Computed values

compound & symmetry & experimental value & functional & average volume per atom [Å³/atom] \\
\hline
HgCa$_{3}$N & Cmcm & - & DFT-r2SCAN & 23.8 \\
Y$_{2}$CS & R$\bar{3}$m & - & DFT-r2SCAN & 19.1 \\
IrTa & P4/mmm & IrTa (Pmma): volume = 15.47 Å³/atom (diffraction) & DFT-PBE & 16.1 \\
Ni$_{3}$Lu$_{4}$O$_{9}$ & P$\bar{1}$ & - & DFT-r2SCAN & 11.5 \\
NiTcO3 & P-1 & - & r²SCAN+U & 10.3 \\
Fe2TiSi & Fm-3m & - & DFT-r2SCAN & 11.2 \\
CaRbSb & P$\bar{6}$m2 & - & r²SCAN+rVV10 & 44.2 \\
NaEuO2 & R-3m & - & DFT-r2SCAN & 14.5 \\
LaIrTe & F-43m & - & DFT-r2SCAN & 25.8 \\
SnCaF$_{6}$ & Fm$\bar{3}$m & - & DFT-r2SCAN & 18.7 \\
CaMn3O6 & C2/c & CaMn3O6 (P21/c): volume = 10.85 Å³/atom (diffraction) & r²SCAN+U & 11.0 \\
AgLuSi & P$\bar{6}$2m & - & DFT-r2SCAN & 18.9 \\
UTh$_{3}$Sb$_{5}$ & P6$_{3}$/mcm & - & r²SCAN+rVV10 & 28.1 \\
LuCoC2 & Amm2 & - & DFT-PBE & 11.5 \\
TiBaO$_{3}$ & P$\bar{3}$m1 & TiBaO3 (R3m): volume = 12.84 Å³/atom (diffraction) & DFT-r2SCAN & 13.3 \\
La2O2S & Pnnm & La2O2S (P-3m1): volume = 19.70 Å³/atom (diffraction) & DFT-r2SCAN & 19.9 \\
Ni$_{2}$AgLiF$_{6}$ & Immm & - & DFT-r2SCAN & 11.2 \\
Sn$_{4}$MgS$_{8}$ & F$\bar{4}$3m & - & DFT-r2SCAN & 23.6 \\
AuCdCsTe$_{2}$ & Cmme & - & r²SCAN+rVV10 & 35.7 \\
CdTe & - & volume = 34.01 Å³/atom (diffraction) & r²SCAN+rVV10 & 34.8 \\
Sn$_{2}$Pt$_{13}$Co$_{5}$ & P4/mmm & - & DFT-PBE & 15.1 \\
Ta$_{2}$Ba$_{3}$RaO$_{9}$ & P$\bar{3}$m1 & - & DFT-HSE06 & 17.3 \\
Li10Ir4Ga5 & R-3m & - & DFT-r2SCAN & 13.5 \\
MgPtO$_{6}$H$_{6}$ & R3 & - & r²SCAN+D3 & 7.8 \\